According to r2SCAN+rVV10, Mg2GeS4 (space group Pnma) has a vertical energy gap from the conduction band edge to the next band up of 0.30 eV, a minimum energy spacing between the highest and second-highest valence bands near the band edge of 0.00 eV, a hole effective mass in the lightest direction of 1.03 m0, a mh* along the heaviest direction of 2.36 m0, a splitting between the spin-up and spin-down valence band maxima of 0.00 eV and a splitting between the top two valence bands at the VBM of 0.05 eV.
At the r2SCAN+rVV10 level, KNbS2 (space group P63/mmc) shows a shear modulus μ of 51 GPa and a modulus of elasticity in tension of 126 GPa.
At the r2SCAN meta-GGA level, monoclinic La4In2O9 (space group P21/c) shows a shear modulus μ of 39 GPa and a modulus of elasticity in tension of 104 GPa.
At the r2SCAN+rVV10 level, ScInSe2 (space group R-3m) shows a density of 5.27 g/cm3, a formation energy with respect to competing phases of 36 meV/atom and a cohesive energy (E_coh) of 4.43 eV atom⁻¹.
At the HSEsol level, orthorhombic InGaO2 (space group Ima2) shows a computed band gap Eg of 0.7 eV.
Experimentally, CaCuO2 (P4/mmm) has a bulk modulus of 96 GPa. According to r2SCAN+U, CaCuO2 (space group C2/m) has a bulk modulus of 117 GPa.
According to r2SCAN meta-GGA, tetragonal Pt2ZrO6 (space group P42/mnm) has a magnetic moment per atom of 0.0 μ_B/atom.
At the r2SCAN meta-GGA level, ZnCoAlO4 (space group Imma) shows a bulk modulus of 220 GPa.
According to r2SCAN+U, the (01-12) surface of rhombohedral FeF3 (space group R-3c) has a γ_surf of 0.7 J m⁻².
At the r2SCAN meta-GGA level, hexagonal Li2Hg(11-22) (space group P6222) shows a work function φ of 3.3 eV.
At the r2SCAN meta-GGA level, rhombohedral Sr6MgAl6HfO18 (space group R-3) shows a formation enthalpy of -3.2 eV atom⁻¹.
At the r2SCAN+rVV10 level, tetragonal In2WN4 (space group I-42d) shows a density of 7.37 g/cm3, a formation energy with respect to competing phases of 97 meV/atom and a cohesive energy (E_coh) of 4.91 eV atom⁻¹.